First-principles data

[PET-MAD-S 1.6 (machine-learned potential)] B11 TiAg (space group P4/nmm), -1.5% uniaxial strain along [100]: atomic volume = 17.2 Å³/atom [lab value: unstrained TiAg (P4/mmm): volume 17.17 Å³/atom (diffraction)]
[DFT (r2SCAN)] ordered Sb2Se1.5Te1.5, two-dimensional (2D) nanosheet, biaxially strained in plane by +4.5% (remark: doubtful): hole effective mass (harmonic mean over directions) = 1.101 m0
[WC] monoclinic Ge2N2O (space group Cc), +1% [010] uniaxial strain: calculated smallest direct gap = 2.613 eV
[PBE0@PBE] cassiterite (SnO2): calculated smallest direct gap = 3.476 eV [lab value: band gap 3.54 eV (tetragonal, 300 K)]
[MACE-MPA-0 (machine-learned potential)] monoclinic TaNbO5 (space group Pm) (remark: doubtful): atomic volume = 14.3 Å³/atom
[optB88-vdW] trigonal YScInN3 (space group P3m1), (10-10)-plane biaxial strain: +0.8%: calculated smallest direct gap = 2.017 eV
[DFT (r2SCAN)] tetragonal Sr2PbNbO6 (space group P4/mmm), in the unit cell of Sr2TiNbO6: average distance from each atom to its closest neighbor = 2.117 angstrom, ⟨d_NN⟩ (Pb site, 6-fold coordination) = 2.026 angstrom
[DFT (PBEsol)] FeMoSi2 (space group P21), +2% biaxial strain in the (001) plane: calculated band gap = 0.00 eV